DFT results

Nb2MoAl (P4/mmm) by PET-MAD-S 1.6 (machine-learned potential) → average volume per atom 16.8 Å³/atom
WSnS4 (Cm) by vdW-DF-cx → average volume per atom 20.4 Å³/atom
gamma-trititanium pentoxide, under uniaxial strain of -3.6% in the [100] direction by r2SCAN → average volume per atom 10.5 Å³/atom; vs expt.: unstrained Ti3O5 (C2/c): volume = 10.68 Å³/atom (300 K, diffraction)
ZrPtS3Se (Pm) by r²SCAN+rVV10 → average volume per atom 21.5 Å³/atom
chalcopyrite zinc germanium arsenide, under an applied pressure of 1 GPa by LDA → average volume per atom 21.4 Å³/atom; vs expt.: ZnGeAs2 (I-42d) at ambient pressure: volume = 22.40 Å³/atom (diffraction)
orthorhombic dichromium boride, ε_biax = +3.6% in the (001) plane by SevenNet-l3i5 (machine-learned potential) → average volume per atom 9.9 Å³/atom; vs expt.: unstrained Cr2B (I4/mcm): volume = 9.67 Å³/atom (diffraction)
MnHfSb2 (P-3m1) by PET-OMat-S (machine-learned potential) → average volume per atom 22.3 Å³/atom
KSmSe2 (R-3m) by r2SCAN → average volume per atom 30.8 Å³/atom